DFT results

Task: estimate the DFT-LDA result for MgSnO3 (P21/m, #11) (remark: without LO-TO splitting).
Answer: highest zone-center phonon 717 cm⁻¹

Q: What does PET-OMAD-S (machine-learned potential) give for RbMgAsCl6 (P312, #149) (remark: without LO-TO splitting)?
A: The highest zone-center phonon is 314 cm⁻¹.

Q: What does SevenNet-0+D3(BJ) (machine-learned potential) give for F (Fmmm, #69) (external pressure of 2 GPa) (remark: without LO-TO splitting)?
A: The highest zone-center phonon is 1004 cm⁻¹.

Q: What does PBEsol+U give for wurtzite ZnSe (P63mc, #186) (uniaxial [11-20] strain of +0.5%) (remark: without LO-TO splitting)?
A: The highest zone-center phonon is 214 cm⁻¹.
When unstrained ZnSe (zinc blende, F-43m) is measured, the highest zone-centre phonon is 205 cm⁻¹ (powder, 300 K, Raman scattering).